* monoclinic ScYAl$_{2}$N$_{4}$ (No. 10): DFT-PBEsol (remark: doubtful) mean electronic dielectric constant ε$_{∞}$ 8.167, n$_{∞}$ (orientational average) 2.858
* orthorhombic Sr$_{2}$PtO$_{4}$ (No. 65): r2SCAN+D3(BJ) mean electronic dielectric constant ε$_{∞}$ 4.048, n$_{∞}$ (orientational average) 2.012
* HfPbGe2O8 (Cmm2): DFT-PBEsol (remark: doubtful) mean electronic dielectric constant ε$_{∞}$ 5.515, direction-averaged lattice contribution to the thermal conductivity at room temperature 8.852 W/m·K, average lattice thermal conductivity of the isotopically pure crystal at room temperature 8.918 W/m·K, n$_{∞}$ (orientational average) 2.349
* orthorhombic Cs$_{2}$Y$_{2}$MgZnSe$_{6}$ (No. 38): DFT-PBEsol mean electronic dielectric constant ε$_{∞}$ 5.426, n$_{∞}$ (orientational average) 2.329
* rhombohedral ZnGeN$_{2}$ (No. 166): DFT-PBEsol (remark: doubtful) mean electronic dielectric constant ε$_{∞}$ 8.716, direction-averaged lattice contribution to the thermal conductivity at room temperature 6.014 W/m·K, lattice thermal conductivity κ$_{⊥}$ (normal to c) at room temperature 7.150 W/m·K, lattice thermal conductivity in the c direction at room temperature 3.741 W/m·K, average lattice thermal conductivity of the isotopically pure crystal at room temperature 6.109 W/m·K, n$_{∞}$ (orientational average) 2.952 [measured: ZnGeN2 (alloy, P63mc): refractive index 2.35 (film, at 632.8 nm, rutile prism coupling)]
* tetragonal CdSe (No. 136): DFT-PBEsol (remark: doubtful: two programs disagree under PBEsol) mean electronic dielectric constant ε$_{∞}$ 7.352, n$_{∞}$ (orientational average) 2.711 [measured: CdSe (P63mc): refractive index 2.5 (single crystal, at 10000 nm); CdSe (wurtzite, P63mc): electronic permittivity 5.8]
* zinc-blende CdS, +1.6% uniaxial strain parallel to [111]: DFT-PBEsol (remark: doubtful) mean electronic dielectric constant ε$_{∞}$ 6.449, n$_{∞}$ (orientational average) 2.540 [measured: unstrained CdS (hawleyite, F-43m): refractive index 2.5 (at 589 nm); unstrained CdS (zincblende, F-43m): electronic permittivity 5.27]
* Na2AlI3 (Immm): DFT (r2SCAN) mean electronic dielectric constant ε$_{∞}$ 4.916, n$_{∞}$ (orientational average) 2.217
* monoclinic KMgCuS$_{2}$ (No. 13), shear strain of +3% between the [001] and [010] directions: DFT-PBEsol mean electronic dielectric constant ε$_{∞}$ 4.480, n$_{∞}$ (orientational average) 2.117
* orthorhombic Ba$_{3}$SnS$_{4}$ (No. 25), under 4 GPa: DFT-PBEsol (remark: doubtful) mean electronic dielectric constant ε$_{∞}$ 7.883, n$_{∞}$ (orientational average) 2.808
* MgCdZnSe2S (P1): DFT-PBEsol mean electronic dielectric constant ε$_{∞}$ 6.091, n$_{∞}$ (orientational average) 2.468
* SrTe3 (P4/mbm): DFT-PBEsol (remark: doubtful) mean electronic dielectric constant ε$_{∞}$ 21.55, n$_{∞}$ (orientational average) 4.643
* tetragonal MgCdZn$_{2}$S$_{4}$ (No. 121): DFT (LDA) mean electronic dielectric constant ε$_{∞}$ 5.654, n$_{∞}$ (orientational average) 2.378, signed birefringence (n$_{ε}$ − n$_{ω}$) -0.005
* monoclinic ScAgSSe (No. 8): DFT-PBEsol (remark: doubtful) mean electronic dielectric constant ε$_{∞}$ 12.28, n$_{∞}$ (orientational average) 3.504
* trigonal LaScCu2O4 (P-3m1): EV93 mean electronic dielectric constant ε$_{∞}$ 5.330, n$_{∞}$ (orientational average) 2.309, signed birefringence (n$_{ε}$ − n$_{ω}$) -0.131
* tetragonal Rb$_{2}$MgGeTe$_{4}$ (No. 121), under biaxial strain of +1.6% in the (100) plane, other dimensions fixed: DFT (r2SCAN) (remark: doubtful) mean electronic dielectric constant ε$_{∞}$ 5.522, n$_{∞}$ (orientational average) 2.350
* monoclinic MgZn$_{3}$S$_{2}$Se$_{2}$ (No. 5): SG4 mean electronic dielectric constant ε$_{∞}$ 6.044, n$_{∞}$ (orientational average) 2.458
* tetragonal Cs$_{2}$Sr$_{2}$PAs (No. 99): DFT-PBEsol (remark: doubtful) mean electronic dielectric constant ε$_{∞}$ 6.246, n$_{∞}$ (orientational average) 2.499
* trigonal BaAlSnH (No. 156): DFT-PBEsol (remark: doubtful) mean electronic dielectric constant ε$_{∞}$ 16.09, n$_{∞}$ (orientational average) 4.011
* zinc-blende CdTe (F-43m), +3.38% shear strain between [001] and [110]: DFT (r2SCAN) (remark: doubtful) mean electronic dielectric constant ε$_{∞}$ 7.545, direction-averaged lattice contribution to the thermal conductivity at room temperature 6.306 W/m·K, average lattice thermal conductivity of the isotopically pure crystal at room temperature 6.435 W/m·K, n$_{∞}$ (orientational average) 2.747 [measured: unstrained CdTe (F-43m): thermal conductivity 0.06 W/(cm K) (298 K, approximate value), refractive index 2.84 (single crystal, infrared); unstrained CdTe (zincblende, F-43m): electronic permittivity 7.2 (300 K)]
* cubic CaAgRhH$_{6}$ (No. 216): DFT (LDA) mean electronic dielectric constant ε$_{∞}$ 5.796, n$_{∞}$ (orientational average) 2.407, signed birefringence (n$_{ε}$ − n$_{ω}$) 0.000
* zinc-blende MgSe (No. 216): DFT-PBEsol mean electronic dielectric constant ε$_{∞}$ 4.761, n$_{∞}$ (orientational average) 2.182, signed birefringence (n$_{ε}$ − n$_{ω}$) 0.000 [measured: MgSe (halite type, Fm-3m): refractive index 2.48 (at 589 nm); MgSe (rock salt, Fm-3m): electronic permittivity 5.9]
* NaScPb2O6 (R3), +0.5% biaxial strain in the (10-10) plane: DFT-PBEsol (remark: doubtful) mean electronic dielectric constant ε$_{∞}$ 6.415, n$_{∞}$ (orientational average) 2.533
* K2AgSb (Cmcm): DFT (r2SCAN) mean electronic dielectric constant ε$_{∞}$ 6.490, n$_{∞}$ (orientational average) 2.548